Relaxed structures from a DFT study of Co on Li's site in LiTaO3 (R3c)

They can include metastable forms and reference structures, such as a clean host or a free molecule. Learned potentials proposed many of the starting structures, and made any amorphous part.

A periodic cell (CoLi15O48Ta16, charge +2), relaxed in r2SCAN with forces of up to 0.12 eV/Å left:
80
Lattice="5.1374 -8.8982 0 -5.1374 -8.8982 0 -5.1374 -2.9661 -9.201" pbc="T T T"
Li -5.143 -11.808 -9.173
Li -7.651 -7.439 -9.164
Li -2.617 -7.446 -9.164
Ta -5.137 -14.832 -8.473
Ta -7.792 -10.395 -8.468
Ta -2.518 -10.448 -8.468
Ta -5.108 -5.857 -8.463
Li -5.137 -8.893 -7.551
O -4.141 -16.14 -7.474
O -6.769 -15.039 -7.476
O -1.624 -15.019 -7.518
O -4.501 -13.316 -7.477
O -6.727 -11.69 -7.517
O -4.205 -10.614 -7.511
O -1.921 -8.879 -7.52
O -7.087 -8.845 -7.518
O -4.119 -7.235 -7.513
O -4.207 -19.434 -7.401
O -1.612 -11.723 -7.402
O -4.447 -4.429 -7.408
Li -2.56 -13.367 -6.818
Li -0.021 -8.898 -6.816
Li -2.553 -4.429 -6.822
Ta -2.592 -16.313 -6.214
Ta -5.131 -11.89 -6.22
Ta -0.001 -11.87 -6.192
Ta -2.548 -7.397 -6.217
O -3.525 -17.6 -5.169
O -3.201 -14.762 -5.22
O -6.161 -13.194 -5.22
O -1.026 -13.145 -5.153
O -3.547 -12.05 -5.169
O -5.867 -10.364 -5.172
O -0.589 -10.33 -5.157
O -3.508 -8.798 -5.175
O -0.912 -7.637 -5.212
O -6.04 -7.542 -5.174
O -3.206 -5.943 -5.173
O -3.516 -3.215 -5.148
Li 0.009 -14.713 -4.645
Li -2.467 -10.451 -4.647
Li 2.462 -10.431 -4.642
Li 0.003 -5.934 -4.547
Ta -5.137 -8.903 -4.173
Ta -2.603 -13.382 -3.876
Ta -0.013 -8.857 -3.873
Ta -2.524 -4.46 -3.88
O -1.581 -14.65 -2.865
O -4.23 -13.553 -2.892
O 0.918 -13.635 -2.91
O -1.986 -11.769 -2.917
O 1.071 -10.187 -2.908
O -1.621 -9.098 -2.861
O 0.655 -7.349 -2.901
O -1.555 -5.784 -2.892
O -1.933 -2.94 -2.869
O -1.493 -17.944 -2.735
O -4.261 -10.12 -2.738
O -4.522 -7.536 -2.735
Li 0.001 -11.859 -2.554
Li -2.541 -7.416 -2.264
Li 2.56 -7.383 -2.264
Li -0.019 -2.991 -2.258
Ta 0.005 -14.767 -1.565
Ta -2.521 -10.42 -1.565
Ta 2.515 -10.408 -1.562
Ta -0.001 -5.938 -1.556
Co -5.138 -8.899 -1.536
O -0.93 -16.294 -0.641
O -0.684 -13.312 -0.565
O -3.535 -11.694 -0.569
O 1.59 -11.732 -0.567
O -0.916 -10.556 -0.562
O 1.911 -8.887 -0.573
O -3.365 -8.841 -0.643
O -1.038 -7.232 -0.581
O 1.644 -6.182 -0.577
O -3.519 -6.11 -0.567
O -0.602 -4.382 -0.585
O -0.843 -1.56 -0.636

A periodic cell (CoLi15O48Ta16, charge +2), relaxed in r2SCAN with forces of up to 0.32 eV/Å left:
80
Lattice="5.1374 -8.8982 0 -5.1374 -8.8982 0 -5.1374 -2.9661 -9.201" pbc="T T T"
Li -5.147 -11.811 -9.163
Li -7.653 -7.436 -9.158
Li -2.616 -7.445 -9.157
Ta -5.134 -14.83 -8.475
Ta -7.794 -10.391 -8.473
Ta -2.517 -10.448 -8.475
Ta -5.107 -5.854 -8.469
Li -5.135 -8.893 -7.679
O -4.129 -16.127 -7.451
O -6.763 -15.055 -7.45
O -1.609 -15.009 -7.495
O -6.739 -11.681 -7.499
O -4.207 -10.616 -7.5
O -1.919 -8.899 -7.496
O -7.084 -8.842 -7.507
O -4.115 -7.238 -7.506
O -4.21 -19.419 -7.375
O -4.52 -13.315 -7.447
O -1.621 -11.737 -7.382
O -4.427 -4.436 -7.382
Li -7.656 -13.351 -6.861
Li -2.6 -13.379 -6.854
Li -0.014 -8.855 -6.851
Ta -2.571 -16.318 -6.209
Ta -5.136 -11.864 -6.21
Ta -0.003 -11.871 -6.225
Ta -2.564 -7.409 -6.212
O -3.527 -17.589 -5.159
O -3.19 -14.755 -5.209
O -6.173 -13.19 -5.21
O -3.555 -12.053 -5.156
O -0.913 -7.651 -5.199
O -3.199 -5.949 -5.16
O -0.995 -13.114 -5.085
O -5.878 -10.365 -5.141
O -0.578 -10.375 -5.085
O -3.506 -8.804 -5.149
O -6.036 -7.536 -5.145
O -3.559 -3.205 -5.076
Li 0.023 -14.72 -4.689
Li -2.48 -10.457 -4.694
Li 2.457 -10.412 -4.69
Li -5.134 -14.83 -4.627
Ta -5.135 -8.906 -4.148
Ta -2.615 -13.384 -3.869
Ta -0.013 -8.844 -3.867
Ta -2.513 -4.464 -3.875
Li 0.003 -11.858 -3.318
O 0.919 -13.645 -2.912
O -4.239 -13.54 -2.866
O -1.992 -11.765 -2.921
O 1.081 -10.184 -2.913
O 0.675 -7.348 -2.876
O -1.559 -5.8 -2.872
O -1.6 -14.646 -2.832
O -1.605 -9.08 -2.822
O -1.923 -2.963 -2.83
O -1.492 -17.952 -2.713
O -4.255 -10.116 -2.721
O -4.53 -7.538 -2.714
Li -2.556 -7.404 -2.267
Li 2.558 -7.402 -2.272
Li -0.002 -2.98 -2.264
Ta 0.001 -14.736 -1.571
Ta -2.493 -10.43 -1.571
Ta 2.492 -10.429 -1.569
Ta -0.003 -5.937 -1.563
Co -5.138 -8.9 -1.509
O -0.927 -16.3 -0.626
O -3.53 -11.69 -0.56
O 1.913 -8.897 -0.559
O -3.371 -8.842 -0.625
O -1.034 -7.224 -0.552
O -3.529 -6.108 -0.554
O -0.598 -4.393 -0.551
O -0.843 -1.556 -0.617
O -0.698 -13.343 -0.503
O 1.615 -11.729 -0.511
O -0.936 -10.535 -0.502
O 1.633 -6.183 -0.545

A periodic cell (CoLi15O48Ta16, charge +3, atomic moments summing to 1 μB), relaxed in r2SCAN with forces of up to 0.13 eV/Å left:
80
Lattice="5.1374 -8.8982 0 -5.1374 -8.8982 0 -5.1374 -2.9661 -9.201" pbc="T T T"
Li -7.666 -16.264 -9.171
Li -2.628 -16.302 -9.169
Li -5.106 -11.923 -9.18
Co 0.001 -11.857 -8.877
Ta -5.138 -14.829 -8.472
Ta -7.602 -10.374 -8.528
Ta -2.629 -10.305 -8.518
Ta -5.177 -6.022 -8.527
O -4.294 -19.573 -7.651
O -4.52 -4.285 -7.652
O -1.458 -11.733 -7.641
O -4.127 -16.148 -7.521
O -1.65 -15.051 -7.523
O -6.784 -15.039 -7.522
O -4.494 -13.289 -7.529
O -6.688 -11.702 -7.519
O -4.164 -10.597 -7.498
O -7.1 -8.89 -7.502
O -1.926 -8.836 -7.532
O -4.145 -7.202 -7.503
Li -5.15 -17.77 -6.922
Li -2.578 -13.376 -6.924
Li -7.678 -13.342 -6.927
Li -5.136 -8.894 -6.771
Ta -2.595 -16.321 -6.163
Ta -5.116 -11.888 -6.161
Ta -2.559 -7.39 -6.164
Ta -0.001 -11.868 -6.053
O -3.614 -17.65 -5.226
O -3.21 -14.792 -5.194
O -6.129 -13.182 -5.19
O -0.963 -13.23 -5.195
O -3.458 -12.102 -5.218
O -5.75 -10.335 -5.239
O -0.694 -10.347 -5.2
O -3.58 -8.711 -5.237
O -6.076 -7.641 -5.234
O -0.931 -7.618 -5.19
O -3.198 -5.839 -5.226
O -3.474 -3.121 -5.198
Li -5.135 -14.83 -4.628
Li -2.639 -10.373 -4.572
Li -7.661 -10.323 -4.576
Li -5.104 -5.998 -4.579
Ta -2.565 -13.387 -3.866
Ta -5.139 -8.899 -3.89
Ta -0.03 -8.883 -3.869
Ta -2.536 -4.429 -3.87
O -1.657 -18.012 -2.952
O -4.116 -10.223 -2.953
O -4.494 -7.348 -2.956
O -1.574 -14.693 -2.863
O -4.214 -13.564 -2.903
O 0.945 -13.553 -2.891
O -1.937 -11.834 -2.896
O 0.997 -10.199 -2.89
O -1.658 -9.088 -2.869
O 0.635 -7.362 -2.905
O -1.556 -5.762 -2.901
O -1.9 -2.911 -2.874
Li -2.581 -16.354 -2.367
Li -5.096 -11.85 -2.372
Li -2.594 -7.384 -2.375
Li 0 -11.859 -2.233
Ta 0.059 -14.812 -1.609
Ta -2.581 -10.432 -1.607
Ta 2.535 -10.346 -1.605
Ta 0.005 -5.933 -1.632
O -0.612 -13.329 -0.611
O -3.612 -11.719 -0.642
O 1.582 -11.663 -0.606
O -0.961 -10.596 -0.607
O -3.426 -8.91 -0.551
O 1.94 -8.799 -0.649
O -0.996 -7.291 -0.632
O -3.453 -6.164 -0.64
O 1.675 -6.12 -0.627
O -0.673 -4.386 -0.633
O -0.824 -16.321 -0.538
O -0.869 -1.471 -0.54

A periodic cell (CoLi37O114Ta38, charge +2), relaxed in r2SCAN:
190
Lattice="7.706 10.3812 4.6005 12.8434 -1.483 -4.6005 -5.1374 11.8642 -4.6005" pbc="T T T"
Co 7.707 10.381 -8.875
O 8.341 9.037 -7.659
O 6.226 10.505 -7.659
O 8.554 11.603 -7.66
Li 5.136 8.88 -6.904
Li 10.289 8.904 -6.906
Li 7.693 13.356 -6.903
Ta 10.29 5.941 -6.182
Ta 2.571 10.363 -6.182
Ta 10.26 14.837 -6.182
Ta 7.707 10.381 -6.106
O 9.624 7.485 -5.256
O 4.241 10.171 -5.256
O 9.259 13.489 -5.255
O 12.204 2.98 -5.226
O 9.269 4.622 -5.237
O 6.786 5.719 -5.236
O 11.923 5.721 -5.229
O 4.498 7.467 -5.242
O 6.722 9.036 -5.247
O 1.564 9.06 -5.228
O 11.838 9.059 -5.24
O -0.952 10.189 -5.226
O 9.366 10.201 -5.248
O 1.94 11.91 -5.239
O 7.036 11.908 -5.249
O 12.207 11.915 -5.237
O 4.131 13.511 -5.235
O 6.788 14.619 -5.241
O 11.915 14.613 -5.238
O 9.636 16.363 -5.23
O 11.871 17.977 -5.224
Li 10.28 2.989 -4.587
Li 2.568 7.411 -4.578
Li 7.713 7.395 -4.568
Li 12.848 7.413 -4.578
Li 0.021 11.847 -4.587
Li 5.12 11.868 -4.567
Li 10.29 11.877 -4.568
Li 7.706 16.316 -4.578
Li 12.822 16.303 -4.587
Ta 10.229 0.054 -3.947
Ta 7.716 4.449 -3.895
Ta 12.846 4.442 -3.883
Ta -0.007 8.899 -3.883
Ta 5.117 8.889 -3.881
Ta 10.292 8.884 -3.881
Ta 2.564 13.337 -3.896
Ta -2.498 13.359 -3.947
Ta 7.709 13.369 -3.88
Ta 12.838 13.355 -3.895
Ta 15.388 17.728 -3.947
Ta 10.279 17.801 -3.883
O 8.67 -0.214 -2.931
O 5.78 1.529 -2.933
O 10.926 1.522 -2.949
O 3.577 3.132 -2.94
O 8.713 3.117 -2.942
O 13.851 3.116 -2.937
O 6.058 4.237 -2.928
O 11.194 4.234 -2.94
O 3.21 5.985 -2.935
O 8.35 5.977 -2.937
O 13.488 5.97 -2.928
O 0.994 7.581 -2.926
O 6.139 7.577 -2.94
O 11.281 7.566 -2.933
O -1.658 8.693 -2.938
O 3.481 8.694 -2.934
O 8.63 8.69 -2.947
O 13.762 8.686 -2.934
O 0.639 10.436 -2.941
O 5.779 10.428 -2.948
O 10.919 10.427 -2.942
O 16.049 10.431 -2.942
O -1.577 12.024 -2.947
O 3.569 12.027 -2.935
O 8.71 12.028 -2.946
O 13.852 12.026 -2.926
O 0.912 13.141 -2.944
O 6.061 13.142 -2.941
O 11.2 13.142 -2.937
O 16.336 13.14 -2.932
O -1.951 14.846 -2.932
O 3.209 14.882 -2.928
O 8.357 14.885 -2.934
O 13.494 14.886 -2.944
O 1.003 16.476 -2.931
O 6.146 16.474 -2.932
O 11.286 16.476 -2.939
O 16.4 16.513 -2.93
O 3.493 17.582 -2.941
O 8.636 17.595 -2.927
O 13.77 17.599 -2.948
O 10.926 19.337 -2.939
Li 7.705 1.479 -2.272
Li -0.004 5.925 -2.28
Li 5.136 5.935 -2.275
Li 10.274 5.926 -2.279
Li 15.419 5.93 -2.28
Li 2.564 10.383 -2.279
Li 7.706 10.38 -2.284
Li 12.84 10.376 -2.275
Li -0.002 14.831 -2.272
Li 5.142 14.828 -2.275
Li 10.279 14.831 -2.279
Li 15.415 14.829 -2.272
Li 7.704 19.285 -2.279
Ta 0.025 2.963 -1.61
Ta 5.151 2.985 -1.615
Ta 10.275 2.965 -1.59
Ta 2.564 7.405 -1.584
Ta 7.708 7.416 -1.596
Ta 12.856 7.413 -1.584
Ta 17.972 7.436 -1.61
Ta 0.002 11.864 -1.59
Ta 5.139 11.861 -1.595
Ta 10.274 11.863 -1.596
Ta 15.389 11.864 -1.614
Ta 2.581 16.291 -1.615
Ta 7.702 16.323 -1.584
Ta 12.845 16.311 -1.59
Ta 5.124 20.742 -1.61
O 4.109 1.599 -0.666
O 1.674 2.753 -0.663
O 17.331 8.972 -0.664
O 17.112 11.656 -0.666
O 1.902 17.889 -0.667
O 4.118 19.42 -0.662
O 1.746 -0.002 -0.592
O 6.772 2.753 -0.631
O 4.495 4.483 -0.621
O 9.632 4.494 -0.636
O 1.556 6.087 -0.635
O 6.697 6.099 -0.631
O 11.844 6.093 -0.629
O 4.211 7.207 -0.622
O 9.354 7.202 -0.635
O 14.502 7.202 -0.637
O 1.927 8.945 -0.631
O 7.064 8.948 -0.647
O 12.205 8.942 -0.622
O 19.68 10.41 -0.593
O 4.132 10.545 -0.634
O 9.272 10.541 -0.645
O 14.423 10.549 -0.619
O 11.921 11.647 -0.633
O 1.646 11.659 -0.635
O 6.787 11.656 -0.647
O 4.505 13.399 -0.633
O 9.638 13.397 -0.636
O 14.782 13.386 -0.631
O 1.569 15.005 -0.629
O 6.707 14.996 -0.62
O 11.845 14.992 -0.634
O 4.205 16.113 -0.621
O 9.353 16.107 -0.631
O 7.064 17.857 -0.637
O 1.696 20.736 -0.593
Li 2.566 4.456 0.02
Li 7.701 4.451 0.012
Li 5.142 8.902 0.011
Li 10.27 8.897 0.011
Li 15.408 8.89 0.019
Li 2.576 13.35 0.013
Li 7.711 13.341 0.01
Li 12.845 13.339 0.012
Li 5.148 17.794 0.02
Ta 5.14 5.937 0.716
Ta 10.278 5.923 0.699
Ta 2.56 10.382 0.699
Ta 7.706 10.381 0.694
Ta 12.837 10.38 0.716
Ta 5.14 14.824 0.716
Ta 10.28 14.836 0.699
O 8.711 9.052 1.642
O 6.052 10.176 1.64
O 8.355 11.918 1.639
O 3.492 5.71 1.671
O 5.794 7.467 1.693
O 10.905 7.465 1.677
O 3.581 9.07 1.68
O 13.859 9.068 1.673
O 11.187 10.183 1.694
O 6.138 13.495 1.696
O 8.633 14.61 1.678
O 5.768 16.368 1.67
Li 7.742 7.41 2.238
Li 5.116 11.833 2.24
Li 10.26 11.897 2.235

A periodic cell (CoLi37O114Ta38, charge +4, atomic moments summing to 1.9 μB), relaxed in r2SCAN:
190
Lattice="7.706 10.3812 4.6005 12.8434 -1.483 -4.6005 -5.1374 11.8642 -4.6005" pbc="T T T"
O 8.394 8.9 -7.429
O 6.076 10.52 -7.438
O 8.622 11.714 -7.444
Li 5.095 8.888 -6.853
Li 7.71 13.384 -6.854
Li 10.297 8.87 -6.844
Ta 7.702 10.38 -6.248
Ta 10.288 5.908 -6.142
Ta 2.529 10.364 -6.135
Ta 10.281 14.845 -6.149
O 12.167 2.966 -5.189
O 9.266 4.597 -5.204
O 6.79 5.718 -5.215
O 11.93 5.708 -5.206
O 9.643 7.444 -5.195
O 4.509 7.467 -5.229
O 1.544 9.048 -5.195
O 11.822 9.067 -5.226
O -0.941 10.222 -5.177
O 4.189 10.167 -5.199
O 1.917 11.915 -5.203
O 12.203 11.915 -5.209
O 4.123 13.508 -5.212
O 9.272 13.525 -5.197
O 6.779 14.602 -5.227
O 11.929 14.614 -5.209
O 9.641 16.372 -5.202
O 11.89 17.95 -5.177
O 6.721 9.103 -5.14
O 9.298 10.171 -5.141
O 7.085 11.864 -5.135
Li 7.713 7.432 -4.65
Li 5.14 11.847 -4.654
Li 10.253 11.864 -4.656
Li 10.253 2.938 -4.565
Li 2.567 7.412 -4.56
Li 12.839 7.411 -4.564
Li -0.004 11.896 -4.555
Li 7.702 16.311 -4.566
Li 12.869 16.299 -4.563
Ta 7.685 4.412 -3.88
Ta 12.852 4.445 -3.851
Ta 5.121 8.89 -3.875
Ta 10.285 8.887 -3.873
Ta 12.888 13.346 -3.883
Ta -2.621 13.384 -3.861
Ta 2.543 13.385 -3.883
Ta 7.703 13.361 -3.875
Ta 15.491 17.799 -3.851
Ta 10.213 -0.057 -3.825
Ta -0.012 8.881 -3.841
Ta 10.26 17.805 -3.848
Li 7.704 10.384 -3.336
O 8.609 -0.19 -2.898
O 5.772 1.525 -2.897
O 10.933 1.494 -2.94
O 3.57 3.122 -2.925
O 8.709 3.105 -2.921
O 13.86 3.127 -2.909
O 6.048 4.225 -2.907
O 11.198 4.226 -2.912
O 3.197 5.966 -2.919
O 8.352 5.954 -2.892
O 13.494 5.968 -2.909
O 0.989 7.566 -2.904
O 6.125 7.573 -2.893
O 11.299 7.572 -2.906
O -1.663 8.675 -2.909
O 3.475 8.668 -2.906
O 8.629 8.68 -2.905
O 13.785 8.679 -2.919
O 0.627 10.427 -2.908
O 5.765 10.431 -2.906
O 10.928 10.417 -2.896
O 16.049 10.432 -2.931
O -1.605 12.028 -2.931
O 3.543 12.032 -2.894
O 8.718 12.037 -2.903
O 13.867 12.027 -2.9
O 0.899 13.144 -2.926
O 16.346 13.133 -2.893
O 6.059 13.156 -2.893
O 11.217 13.159 -2.894
O -1.936 14.864 -2.912
O 3.198 14.89 -2.901
O 8.334 14.9 -2.908
O 13.504 14.892 -2.929
O 0.998 16.481 -2.895
O 6.135 16.505 -2.91
O 11.286 16.486 -2.911
O 16.405 16.466 -2.907
O 3.479 17.578 -2.928
O 8.623 17.608 -2.906
O 13.784 17.623 -2.941
O 10.904 19.345 -2.915
Li 10.307 5.918 -2.301
Li 15.367 5.907 -2.272
Li -0.001 5.991 -2.274
Li 2.539 10.354 -2.313
Li -0.003 14.838 -2.258
Li 5.134 14.848 -2.252
Li 10.265 14.869 -2.323
Li 7.709 19.261 -2.277
Li 7.679 1.491 -2.238
Li 5.128 5.925 -2.247
Li 12.856 10.371 -2.247
Li 15.42 14.811 -2.25
Ta 0.055 3.106 -1.67
Ta 10.275 2.939 -1.599
Ta 5.101 2.955 -1.566
Ta 7.716 7.348 -1.64
Ta 2.558 7.395 -1.569
Ta 12.862 7.41 -1.573
Ta 17.862 7.375 -1.636
Ta 15.436 11.837 -1.566
Ta -0.044 11.876 -1.608
Ta 5.067 11.889 -1.645
Ta 10.334 11.909 -1.645
Ta 2.573 16.346 -1.564
Ta 7.697 16.334 -1.571
Ta 12.885 16.35 -1.619
Ta 5.203 20.725 -1.592
O 1.709 0.022 -0.659
O 19.755 10.274 -0.663
O 17.135 11.591 -0.654
O 1.757 20.822 -0.659
O 4.058 1.618 -0.646
O 1.614 2.767 -0.6
O 6.76 2.755 -0.605
O 4.49 4.485 -0.589
O 9.633 4.491 -0.627
O 1.536 6.063 -0.632
O 6.696 6.094 -0.607
O 11.839 6.111 -0.599
O 4.198 7.177 -0.607
O 9.331 7.234 -0.603
O 14.529 7.191 -0.639
O 1.936 8.937 -0.606
O 6.987 8.899 -0.562
O 12.242 8.946 -0.615
O 17.363 8.93 -0.602
O 4.165 10.546 -0.599
O 9.36 10.497 -0.568
O 14.431 10.54 -0.589
O 1.638 11.663 -0.632
O 11.93 11.651 -0.613
O 6.783 11.755 -0.575
O 4.496 13.398 -0.608
O 9.624 13.367 -0.602
O 14.789 13.374 -0.603
O 1.573 15.009 -0.602
O 6.684 15.024 -0.609
O 11.861 14.993 -0.634
O 4.202 16.111 -0.587
O 9.344 16.098 -0.611
O 1.932 17.927 -0.65
O 7.051 17.883 -0.631
O 4.14 19.444 -0.607
Li 7.706 13.466 -0.166
Li 5.038 8.839 -0.131
Li 10.384 8.842 -0.109
Li 7.685 4.444 0.035
Li 12.872 13.32 0.034
Li 2.576 13.371 0.034
Li 2.568 4.467 0.07
Li 15.383 8.876 0.059
Li 5.155 17.782 0.052
Ta 7.711 10.394 0.329
Ta 10.369 14.839 0.646
Ta 5.14 5.92 0.735
Ta 10.248 5.894 0.683
Ta 2.522 10.438 0.657
Ta 12.848 10.387 0.735
Ta 5.127 14.828 0.735
O 3.494 5.731 1.699
O 5.797 7.481 1.709
O 10.825 7.505 1.671
O 3.625 9.098 1.666
O 13.835 9.054 1.7
O 11.182 10.164 1.695
O 6.15 13.478 1.708
O 8.635 14.584 1.651
O 5.785 16.351 1.697
O 8.518 9.201 1.887
O 6.237 10.268 1.868
O 8.34 11.709 1.866
Li 7.704 7.357 2.289
Li 5.076 11.898 2.266
Li 10.325 11.856 2.309
Co 7.674 10.396 3.098

A periodic cell (CoLi37O114Ta38, atomic moments summing to 2 μB), relaxed in r2SCAN:
190
Lattice="7.706 10.3812 4.6005 12.8434 -1.483 -4.6005 -5.1374 11.8642 -4.6005" pbc="T T T"
Co 7.71 10.386 -8.892
O 8.412 8.92 -7.471
O 6.088 10.503 -7.472
O 8.62 11.725 -7.469
Li 5.119 8.874 -6.839
Li 10.301 8.892 -6.84
Li 7.695 13.373 -6.837
Ta 10.273 5.931 -6.173
Ta 2.57 10.381 -6.174
Ta 7.706 10.38 -6.151
Ta 10.276 14.827 -6.174
O 12.205 3.014 -5.22
O 9.274 4.606 -5.215
O 6.79 5.725 -5.216
O 11.923 5.724 -5.217
O 4.498 7.466 -5.219
O 9.636 7.463 -5.212
O 1.566 9.059 -5.216
O 6.71 9.054 -5.194
O 11.838 9.059 -5.218
O -0.924 10.172 -5.219
O 4.215 10.172 -5.212
O 9.355 10.182 -5.194
O 1.924 11.914 -5.217
O 7.056 11.91 -5.194
O 12.199 11.917 -5.217
O 4.133 13.504 -5.215
O 9.272 13.51 -5.21
O 6.786 14.619 -5.219
O 11.926 14.625 -5.217
O 9.635 16.363 -5.218
O 11.842 17.96 -5.217
Li 10.278 2.959 -4.562
Li 2.572 7.418 -4.562
Li 7.711 7.41 -4.553
Li 12.84 7.414 -4.562
Li -0.005 11.863 -4.562
Li 5.133 11.861 -4.553
Li 10.277 11.868 -4.553
Li 7.709 16.307 -4.562
Li 12.848 16.316 -4.562
Ta 10.27 -0.01 -3.877
Ta 7.708 4.447 -3.872
Ta 12.842 4.448 -3.876
Ta -0.001 8.899 -3.876
Ta 5.139 8.897 -3.869
Ta 10.273 8.9 -3.869
Ta 2.565 13.345 -3.872
Ta 7.703 13.345 -3.868
Ta 12.843 13.35 -3.872
Ta -2.578 13.354 -3.879
Ta 10.275 17.795 -3.876
Ta 15.422 17.799 -3.876
O 8.618 -0.204 -2.92
O 5.779 1.531 -2.913
O 10.923 1.516 -2.915
O 3.573 3.129 -2.916
O 8.711 3.121 -2.916
O 13.847 3.127 -2.914
O 6.061 4.243 -2.915
O 11.196 4.234 -2.919
O 3.215 5.985 -2.919
O 8.351 5.98 -2.916
O 13.486 5.983 -2.92
O 1.004 7.577 -2.918
O 6.138 7.572 -2.908
O 11.276 7.574 -2.911
O -1.648 8.69 -2.917
O 3.489 8.693 -2.914
O 8.627 8.69 -2.911
O 13.76 8.692 -2.918
O 0.636 10.434 -2.919
O 5.78 10.431 -2.911
O 10.923 10.431 -2.91
O 16.053 10.431 -2.918
O -1.583 12.029 -2.913
O 3.569 12.024 -2.913
O 8.709 12.026 -2.908
O 13.844 12.026 -2.913
O 0.915 13.141 -2.918
O 6.056 13.144 -2.91
O 11.196 13.142 -2.916
O 16.334 13.138 -2.914
O -1.919 14.886 -2.92
O 3.212 14.877 -2.916
O 8.351 14.879 -2.914
O 13.491 14.884 -2.919
O 1.003 16.476 -2.911
O 6.141 16.47 -2.916
O 11.284 16.478 -2.917
O 16.417 16.465 -2.918
O 3.491 17.586 -2.918
O 8.627 17.587 -2.92
O 13.776 17.601 -2.915
O 10.917 19.329 -2.917
Li 7.702 1.482 -2.26
Li 0 5.935 -2.261
Li 5.137 5.929 -2.257
Li 10.276 5.926 -2.263
Li 15.408 5.929 -2.261
Li 2.563 10.381 -2.262
Li 7.705 10.38 -2.256
Li 12.844 10.38 -2.257
Li 0.001 14.831 -2.26
Li 5.135 14.829 -2.258
Li 10.278 14.832 -2.263
Li 15.412 14.826 -2.26
Li 7.709 19.275 -2.261
Ta 0.01 2.972 -1.586
Ta 5.137 2.966 -1.572
Ta 10.275 2.958 -1.577
Ta 2.569 7.417 -1.574
Ta 7.706 7.413 -1.571
Ta 12.842 7.412 -1.574
Ta 17.971 7.419 -1.584
Ta -0.005 11.866 -1.576
Ta 5.137 11.864 -1.571
Ta 10.277 11.863 -1.571
Ta 15.412 11.862 -1.571
Ta 2.57 16.312 -1.572
Ta 7.709 16.311 -1.574
Ta 12.849 16.316 -1.576
Ta 5.139 20.749 -1.586
O 1.928 0.042 -0.625
O 4.134 1.648 -0.61
O 1.659 2.762 -0.623
O 6.786 2.761 -0.614
O 4.496 4.501 -0.616
O 9.632 4.493 -0.619
O 1.568 6.092 -0.616
O 6.705 6.09 -0.612
O 11.843 6.086 -0.617
O 4.217 7.211 -0.615
O 9.356 7.203 -0.616
O 14.492 7.209 -0.618
O 1.921 8.95 -0.619
O 7.066 8.947 -0.615
O 12.2 8.946 -0.616
O 17.331 8.956 -0.624
O 4.131 10.543 -0.614
O 9.273 10.543 -0.613
O 14.409 10.54 -0.614
O 19.551 10.547 -0.624
O 1.644 11.66 -0.618
O 6.784 11.656 -0.614
O 11.925 11.659 -0.612
O 17.057 11.654 -0.611
O 4.493 13.397 -0.613
O 9.636 13.399 -0.616
O 14.768 13.396 -0.615
O 1.568 14.989 -0.613
O 6.706 14.99 -0.614
O 11.846 14.993 -0.617
O 4.219 16.105 -0.616
O 9.359 16.11 -0.618
O 1.931 17.844 -0.612
O 7.063 17.845 -0.618
O 4.131 19.428 -0.624
O 1.642 20.559 -0.622
Li 7.708 4.447 0.043
Li 2.572 4.451 0.041
Li 5.138 8.9 0.037
Li 10.274 8.895 0.036
Li 15.409 8.896 0.041
Li 2.568 13.345 0.042
Li 7.71 13.345 0.036
Li 12.845 13.347 0.043
Li 5.14 17.791 0.041
Ta 5.136 5.934 0.728
Ta 10.276 5.926 0.723
Ta 2.562 10.382 0.723
Ta 7.705 10.381 0.73
Ta 12.842 10.379 0.728
Ta 5.138 14.829 0.728
Ta 10.278 14.834 0.723
O 3.491 5.728 1.685
O 5.782 7.467 1.683
O 10.923 7.46 1.679
O 3.565 9.057 1.682
O 8.708 9.051 1.679
O 13.843 9.058 1.688
O 6.053 10.179 1.678
O 11.193 10.173 1.682
O 8.357 11.916 1.677
O 6.142 13.506 1.684
O 8.628 14.63 1.679
O 5.783 16.36 1.685
Li 7.712 7.405 2.333
Li 5.128 11.863 2.33
Li 10.281 11.872 2.325
